DFT results

compound & space group & case & method & remark & result & observed \\
\hline
Ag4TiTe4 & No. 121 & (110) plane strained biaxially by -1.5% & r2SCAN+rVV10 & - & calculated E_g (direct) 1.332 eV & - \\
BeHgGe2P4 & I-4 & - & GW (G₀W₀@PBE) & - & calculated E_g (direct) 1.773 eV & - \\
zinc blende Si0.5Ge0.5 & - & [110] axis strained uniaxially by +1.5% & HSE06 & - & calculated E_g (direct) 2.298 eV; strain energy 2.322 meV/atom; σ (uniaxial, tension positive) 2.302 GPa & - \\
AuRhS2 & R-3m & - & HSE06 & - & calculated E_g (direct) 2.404 eV; orientationally averaged effective hole mass (harmonic average) 0.809 m0 & - \\
Ac2SeSBr2 & P-4m2 & - & LDA (VWN) & - & calculated E_g (direct) 3.032 eV & - \\
chalcopyrite magnesium silicon phosphide & - & [110] axis strained uniaxially by -2% & r²SCAN & - & calculated E_g (direct) 1.702 eV & unstrained MgSiP2 (chalcopyrite, I-42d): band gap 2.34 eV (UV-vis-NIR transmittance) \\
KNa2As & No. 225 & using the KNa2Sb cell parameters & WC & doubtful: the gap is so narrow that the bands may be crossed or inverted & calculated E_g (direct) 0.050 eV & - \\
ordered Cd0.75Mg0.25Se0.75Te0.25 & No. 156 & - & r²SCAN & - & calculated E_g (direct) 1.180 eV & - \\
Pb3CdSe4 & No. 166 & - & LC-ωPBE & - & calculated E_g (direct) 5.514 eV & - \\
SnHfSi2O8 & No. 12 & - & B1WC & - & calculated E_g (direct) 4.475 eV & - \\
Ag6AsPS8 & No. 6 & - & WC & - & calculated E_g (direct) 0.583 eV & - \\
rhombohedral sodium azide & - & - & DD-r2SCANH & - & calculated E_g (direct) 8.330 eV & - \\
Pb2CaS3 & No. 164 & - & HSE06 & - & calculated E_g (direct) 1.708 eV & - \\
bromellite (beryllia) & - & (10-10) plane strained biaxially by +1% & r²SCAN & - & calculated E_g (direct) 8.356 eV & unstrained BeO (P63mc): band gap 10.6 eV \\
BN & F-43m & - & r²SCAN & - & calculated E_g (direct) 9.533 eV & BN (hexagonal (layered), P63/mmc): smallest direct gap 6.42 eV (film, 300 K, photocurrent excitation spectroscopy) \\
ZnGeO3 & Amm2 & +2.4% uniaxial strain along [010], other dimensions held & HSE06 & - & calculated E_g (direct) 3.301 eV & - \\
chalcopyrite silver aluminium selenide & - & - & LDA & - & calculated E_g (direct) 1.254 eV & band gap 2.5 eV \\
Ca2BaTe3 & P-3m1 & on the lattice of Ca2PbTe3 & DD-r2SCANH & - & calculated E_g (direct) 3.227 eV & - \\
molybdenum dinitride & No. 194 & at 2.5 GPa & DD-RSH-CAM & - & calculated E_g (direct) 1.483 eV & - \\
ordered Mg0.25Hg0.75Se & No. 121 & - & HSE06 & - & calculated E_g (direct) 0.750 eV & - \\
ordered CuLuS0.5Te1.5 & No. 5 & using the Cu2In2STe3 cell parameters & HSE06 & - & calculated E_g (direct) 2.151 eV & - \\
KTlS5 & Cm & - & DD-PBE0 & - & calculated E_g (direct) 3.091 eV & - \\
ordered In0.75Ga0.25P0.75As0.25 & No. 38 & (001) plane strained biaxially by +3% & r²SCAN & - & calculated E_g (direct) 0.551 eV & - \\
magnesium metatitanate & No. 62 & using the MgSiO3 cell parameters & DD-r2SCANH & - & calculated E_g (direct) 4.665 eV & unstrained MgTiO3 (geikielite, R-3): band gap 3.7 eV \\